Computed values

- HfZrTaSe6 [#156]: r2SCAN+rVV10 mean density of states in a window of roughly ±0.2 eV centred on E_F 0.310 states/eV per atom
- Ge5Si8C [#160]: GFN1-xTB (tight binding) mean atomic volume 21.1 Å³/atom
- Cr2Ru [#227]: SCAN mean atomic volume 11.9 Å³/atom
- ScFe2CoC [#123]: PBEsol mean atomic volume 10.7 Å³/atom
- FeTi2Ga2 [#127], (001) plane strained biaxially by +3%: PBEsol net spin moment 0.19 μB per atom
- SnSe [#139]: r2SCAN mean atomic volume 29.5 Å³/atom; vs experiment: SnSe (Fm-3m): volume = 27.27 Å³/atom (diffraction)
- Y4Ag3Hg [#123]: r2SCAN ρ_calc 7.541 g/cm³, nearest-neighbor distance averaged over all atoms 3.150 Å, cell length a 3.636 Å, c 14.66 Å, ⟨d⟩ from the Hg site to its 8 NNs 3.194 Å
- Mn3Pd4In [#139], at 4 gigapascals: PBEsol+DMFT (remark: not the ground state) largest long-lived d-shell local moment in the paramagnetic state 3.916 Bohr magnetons, maximum instantaneous local moment of a d shell 4.005 Bohr magnetons
- CaMgAg3AuIn2 [#160], R3m-type order, 50% pairs of dissimilar atoms: PBEsol mean density of states in a window of roughly ±0.4 eV centred on E_F 0.322 states/eV per atom
- Li4Ag [#87]: SOGGA calculated energy gap 0.00 eV
- Ag8InSn2 [#12]: LDA enthalpy of formation -0.01 eV/atom
- antifluorite Be2Si: PBEsol enthalpy of formation 0.22 eV/atom
- RuRh2Ga3 [P4/mmm]: PBEsol mean density of states in a window of roughly ±0.2 eV centred on E_F 0.305 states/eV per atom
- Ba2FeTaO6 [#123], (001) plane strained biaxially by -1.6%: r2SCAN (remark: not the ground state) mean density of states in a window of roughly ±0.2 eV centred on E_F 0.167 states/eV per atom, degree of spin polarisation around E_F -72.30 %, maximum spin magnetic moment on a single atom 3.916 Bohr magnetons, ΔE vs. the undeformed cell 7.865 meV atom⁻¹, average of the two in-plane principal stresses (tension taken as positive) -5.617 GPa
- Cs4RbKBi2 [P-62m]: PET-OMat-S (machine-learned potential) enthalpy of formation -0.36 eV/atom
- NiIn5 [#140], (001) plane strained biaxially by +1.5%: LDA mean density of states in a window of roughly ±0.4 eV centred on E_F 0.361 states/eV per atom